Simulation summary

Within PBEsol+D3(BJ), B<sub>2</sub>NP [P-4m2, #115] (biaxially strained by +1.5% in the (110) plane) is found to have a calculated band gap of 1.06 eV.
orthorhombic calcium metagermanate perovskite (+1% [001] uniaxial strain) was studied in LDA, where its calculated band gap equals 2.19 eV.
Within PBEsol, Sc<sub>2</sub>InGa<sub>3</sub>N<sub>6</sub> [Pm, #6] is found to have a mean electron mass of 0.22 electron masses.
RbKAgAs [P21/m] was studied in PBEsol (remark: doubtful), where its static permittivity equals 11.8.
Within PBE0-1/3, Cd<sub>4</sub>Zn<sub>2</sub>STe<sub>5</sub> [P3m1, #156] is found to have a volume of 31.2 Å³ per atom.
BaMgC<sub>2</sub>O<sub>6</sub> [R-3, #148] (cell parameters taken from SrMgC<sub>2</sub>O<sub>6</sub>) was studied in OFR2, where its calculated band gap equals 4.33 eV.
L12 PdCu<sub>3</sub> was studied in r2SCAN, where its energy of formation equals -0.10 eV per atom.
Within BLYP, Co<sub>2</sub>NiSn<sub>4</sub> [R-3m, #166] is found to have a volume of 20.0 Å³ per atom.
Within vdW-DF2, Cs<sub>3</sub>SO<sub>4</sub>Cl [P-43m, #215] is found to have a shear modulus (Hill average) of 10.36 GPa, a Young's modulus (Hill average) of 27.54 GPa, an elastic constant C11 of 57.16 GPa, an elastic constant C12 of 11.72 GPa and an elastic constant C44 of 5.74 GPa.
LaTiSiGe<sub>2</sub> [I-4m2, #119] was studied in LDA, where its energy of formation equals -0.58 eV per atom.
Within r2SCAN, SrNbNO<sub>2</sub> [P4mm, #99] (strained +3% in shear between [100] and [001]) is found to have a mean distance to the nearest neighbour of 2.046 Å, a shortest distance from N to its first shell of neighbours of 1.799 Å and a longest distance from N to its first shell of neighbours of 1.799 Å.
Within PBEsol, SrBeSbH [P3m1, #156] is found to have an energy of formation of -0.65 eV per atom.
CuAg [P6/mmm, #191] (cell parameters taken from CuIn) was studied in WC, where its density of states within about 0.2 eV of the Fermi level equals 0.324 states/eV per atom.
Within BLYP, Ge<sub>3</sub>Si<sub>6</sub>C [Cm, #8] (remark: doubtful: it includes the strain energy of another functional's geometry) is found to have an energy of formation of 0.25 eV per atom.
PdGeS2Se [C2/m] was studied in DD-RSH-CAM, where its calculated band gap equals 2.40 eV.
Li<sub>2</sub>LaBiTe<sub>4</sub> [P2/m, #10] was studied in rMS-RPBEl, where its mean electron mass equals 0.26 electron masses.
NbSiAs [P4/nmm, #129] was studied in optB88-vdW, where its density of states within about 0.2 eV of the Fermi level equals 0.217 states/eV per atom.
Ni<sub>2</sub>Si<sub>3</sub> [P6<sub>3</sub>/mmc, #194] was studied in rMS-RPBEl, where its volume equals 12.9 Å³ per atom.
Within r2SCAN, MgCd5S6 [R3] (on the lattice of MgCd5Se6) (remark: without LO-TO splitting) is found to have a top optical phonon of 252 cm⁻¹.
Within LAK, RhCu<sub>2</sub>Zn<sub>4</sub> [I4/mmm, #139] is found to have a density of states within about 0.2 eV of the Fermi level of 0.298 states/eV per atom.
Within PBEsol, ordered Cd<sub>0.75</sub>Zn<sub>0.25</sub>S<sub>0.25</sub>Te<sub>0.75</sub> [R3m, #160] is found to have a shear modulus (Hill average) of 16.62 GPa, a Young's modulus (Hill average) of 44.54 GPa, an elastic constant C11 of 72.13 GPa, an elastic constant C12 of 33.78 GPa and an elastic constant C13 of 31.44 GPa.
TiMoCN [I-4m2, #119] was studied in PBEsol, where its lowest optical phonon at the zone centre (negative if imaginary) equals 83.16 cm⁻¹.
As measured, Ag2O (Pn-3m) has a volume of 17.50 Å³/atom (diffraction). Within r2SCAN, Ag<sub>2</sub>O (disilver oxide) [Fm-3m, #225] is found to have a volume of 15.5 Å³ per atom.
CsPSSe<sub>2</sub> [Immm, #71] was studied in TM, where its volume equals 31.3 Å³ per atom.